In experiments on TiSi2 (Fddd), the volume is 14.14 Å³/atom (diffraction). C54 TiSi2 was studied in DFT (r2SCAN), where its volume equals 14.0 Å3/atom.

cubic perovskite CaCsF3 was studied in r²SCAN+rVV10, where its volume equals 18.1 Å3/atom.

Within DFT (r2SCAN), Y2ON (space group No. 123) is found to have a volume of 14.2 Å3/atom.

In the lab, La2S3 (Pnma) shows a volume of 25.78 Å³/atom (diffraction). Within DFT (r2SCAN), La2S3 (space group Pnma) is found to have a volume of 25.3 Å3/atom.